Computed values

Compound, Space group, System, Functional, Result, experimental value
chalcopyrite zinc silicon diarsenide, -, -, RS-DDH, calculated largest gap near EF 1.568 eV; calculated energy gap between occupied and unoccupied states 1.568 eV, band gap = 1.7 eV
Ga3Al4As7, R3, "neutral As-on-Al antisite (site 2 of 2), 28-atom cell", CAM-B3LYP, calculated largest gap near EF 3.123 eV; calculated energy gap between occupied and unoccupied states 3.123 eV, -
Zn6SeTe5, No. 8, "point defect Al_Zn (site 3 of 6), 1 in 18", PBEsol+D3, calculated largest gap near EF 1.105 eV; calculated energy gap between occupied and unoccupied states 0.000 eV, -
2H-ScCuO2, P63/mmc, "Hf substituting for Sc, 1 in 8", SOGGA, calculated largest gap near EF 2.170 eV; calculated energy gap between occupied and unoccupied states 0.000 eV, "undoped ScCuO2 (3-layer polytype, R-3m): optical gap = 3.88 eV (powder, UV-vis absorption spectra)"
Cd6HgSeTe6, No. 160, "point defect Br_Te (site 4 of 6), 1 in 18", r2SCAN+D4, calculated largest gap near EF 0.544 eV; calculated energy gap between occupied and unoccupied states 0.000 eV, -
ZrSn4S2Se8, P3m1, -, rVV10, calculated largest gap near EF 0.378 eV; calculated energy gap between occupied and unoccupied states 0.378 eV, -
alpha-nickel(II) molybdate, -, -, DD-PBE0, calculated largest gap near EF 3.232 eV; calculated energy gap between occupied and unoccupied states 3.232 eV; largest local magnetic moment (spin contribution) 1.668 μB, "band gap = 2.2 eV, ordered moment = 1.62 μB (for Ni, 1.5 K, neutron powder diffraction)"
anatase (titania), -, "point defect P_Ti, 1 in 10", r2SCAN+rVV10, calculated largest gap near EF 2.458 eV; calculated energy gap between occupied and unoccupied states 0.000 eV, "undoped TiO2 (anatase, I41/amd): band gap = 3.2 eV (bulk)"
fergusonite yttrium orthotantalate, No. 15, "point defect Te_Ta, 1 in 4", PBEsol, calculated largest gap near EF 2.010 eV; calculated energy gap between occupied and unoccupied states 0.150 eV, "undoped YTaO4 (C2/c): optical gap = 5.0 eV (single crystal, absorption edge from Tauc plots of polarized transmittance)"
ordered GaTe0.625S0.375, No. 156, "point defect Se_S (site 2 of 3), 1 in 9", PBE0, calculated largest gap near EF 1.378 eV; calculated energy gap between occupied and unoccupied states 1.378 eV, -
Li4TeO5, P-1, "F substituting for O (site 5 of 5), 1 in 20", r2SCAN, calculated largest gap near EF 1.639 eV; calculated energy gap between occupied and unoccupied states 0.741 eV, -
zirconium pyrovanadate, No. 205, "point defect Ti_Zr, 1 in 4", SCAN0, calculated largest gap near EF 4.801 eV; calculated energy gap between occupied and unoccupied states 4.801 eV, "undoped ZrV2O7 (Pa-3): optical gap = 2.05 eV (ceramic, 298 K, UV-vis absorption)"